formula, symmetry, case, functional, remark, result, experiment
cubic Rh2NiGe, No. 225, -, r2SCAN, -, E_form -0.32 eV per atom, -
orthorhombic TlCu4Se3, No. 58, -, r2SCAN, -, D_calc 7.37 g/cm3; energy relative to the most stable decomposition products 21 meV/atom; crystal binding energy relative to isolated atoms 3.39 eV per atom; density of states at the Fermi energy 0.46 per eV per atom, -
tetragonal Nd2AlO3N, No. 107, -, r2SCAN, 4f moments left out, net magnetic moment μ 0.00 μB/atom, -
tetragonal RaSrSbH, No. 129, (001) slab, r2SCAN+rVV10, -, E_vac − E_VBM 2.42 eV, -
monoclinic CuCr2O7, No. 15, -, r2SCAN+U, -, E_form -1.41 eV per atom, -
MgInAlO4, C2/m, -, r2SCAN, -, cell volume per atom 11.1 A^3/atom, -
"Si layer (2.7 µm, 2×10^14 cm^-3 doping) with Te–Sn defect pairs", -, -, "PBE plus HSE06's difference at one k-point, with HSE06 band edges", -, VBM-referenced energy of the first level 0.672 eV; depth of the last level below the conduction band edge 0.193 eV, -
⅓ Br + ⅓ OH + ⅓ Sb on Ge(111) at +2.5% strain, -, -, our DFT code (r2SCAN), -, ionization potential 5.47 eV; surface electron affinity 5.47 eV, -
BaRu2SiAs, I4mm, -, r2SCAN, -, D_calc 7.06 g/cm3; energy relative to the most stable decomposition products 58 meV/atom; crystal binding energy relative to isolated atoms 5.18 eV per atom; density of states at the Fermi energy 0.43 per eV per atom, -
Na2PbHg3Cl12, C2/m, -, HSE06+D3, -, D_calc 4.45 g/cm3, -
8 nm Al2Ga20In14N36 film with Ca–P defect complexes, -, -, VASP (PBE+U), -, "level position in the gap, E_t − E_VBM 0.8188 eV; electron capture barrier 0.397 eV; log10 of the SRH recombination lifetime -4.74 s; log10 of the internal quantum efficiency (IQE) at 10 A/cm² 1.91 %", -
trigonal Ti2CH, No. 156, -, r2SCAN, -, cell volume per atom 10.2 A^3/atom, -
"Ag with 0.18% Ca, 80 nm grains and Σ5(310) boundaries", -, -, PBE, -, E_seg -1.10 eV, -
monoclinic BiBrCl6, No. 5, -, DD-RSH-CAM with spin-orbit coupling, -, calculated bandgap 3.75 eV, -
orthorhombic Na7O2Cl3, No. 71, -, r2SCAN, -, net magnetic moment μ 0.00 μB/atom, -
rock-salt GdS, -, -, r2SCAN, -, largest atomic magnetic moment 7.03 μB; μ_0M_s 0.00 T; spin polarization ratio at the Fermi energy (absolute value) 0.0 %; ferromagnetic stabilization energy relative to the lowest competing magnetic order -52 meV per magnetic atom, -
"crystal of CuScO2 grown at anion share 1, copper share 1 and a temperature of 1100 °C, with magnesium doping of 10^20.7 per cm³", -, -, VASP (PBEsol with hybrid band edges), -, acceptor level measured from the valence-band edge 0.256 eV, -
BaLa3Ga6, Amm2, -, r2SCAN, -, net magnetic moment μ 0.00 μB/atom, -
KErTe2, R-3m, -, r2SCAN+rVV10, -, E_form -1.64 eV per atom, -
tetragonal NdCuAl3, No. 107, point defect H_i, r2SCAN, 4f moments left out, binding energy of a single interstitial H atom -0.26 eV; lattice volume expansion due to a single hydrogen interstitial 2.1 Å^3; difference in total cell magnetic moment (with minus without one interstitial H atom) 0.00 μB, -
cubic LaNi4Pb, No. 216, (110) slab, r2SCAN+rVV10, -, specific surface energy 1.19 J/m^2, -
orthorhombic MgIr2B2, No. 70, -, r2SCAN, -, D_calc 10.44 g/cm3; energy relative to the most stable decomposition products -12 meV/atom; crystal binding energy relative to isolated atoms 6.16 eV per atom; density of states at the Fermi energy 0.08 per eV per atom, -
"SiO2: α-quartz with 1 N added and 2 O removed, in charge state +1, structure 2828e4", -, -, our DFT code (PBEsol), -, net change in energy since the start -0.04 eV, -
rhombohedral RbLiTl2O4, No. 160, "element: Li, temperature: 600, vacancies: 2", "PET-MAD corrected by r2SCAN, by classical dynamics", -, log₁₀ of the lithium self-diffusion coefficient (or its upper limit) from molecular dynamics with a DFT-corrected interatomic potential at 600 K with 2% of Li sites vacant -5.33 cm²/s; logarithm of the lithium ion conductivity (or its upper limit) at 600 K with 2% vacancies on the lithium sublattice -0.66 log₁₀ of S/cm; activation energy for Li diffusion with 2% Li vacancies from MD with a DFT-corrected potential 0.23 eV, -
wurtzite BeO, -, -, HSE06, -, calculated E_g^dir 9.63 eV, band gap = 10.6 eV
AsPSe3, P21/c, interstitial H, "r2SCAN+rVV10, against HSE06's band edges", -, donor ionization energy 1.29 eV; H_i acceptor level above the VBM 1.02 eV; depth of the deepest CTL from the closest band edge 1.02 eV, -
"BN: monolayer hexagonal BN with 3 C added and 1 N removed, structure c4e534", -, -, r2SCAN, -, net change in energy since the start -0.24 eV, -
contact with 1 atomic layers of MgS sandwiched between La and GaP(110), -, -, PBEsol, -, log₁₀(midgap DOS) 13.96 per eV and cm²; pinning parameter S 0.37, -
hexagonal LiRh, No. 187, -, r2SCAN, the magnetic order is undecided, largest atomic magnetic moment 0.48 μB; μ_0M_s 0.00 T; spin polarization ratio at the Fermi energy (absolute value) 0.0 %; ferromagnetic stabilization energy relative to the lowest competing magnetic order -4 meV per magnetic atom, -
protoenstatite (MgSiO3), -, -, r2SCAN, -, cell volume per atom 10.7 A^3/atom, volume = 11.19 Å³/atom (diffraction)
cubic TaMnFeSi, No. 216, "(111) slab, NM calculation", r2SCAN, may be polar, specific surface energy 3.45 J/m^2, -
monoclinic Zn(BF4)F, No. 15, -, r2SCAN, -, cell volume per atom 12.5 A^3/atom, -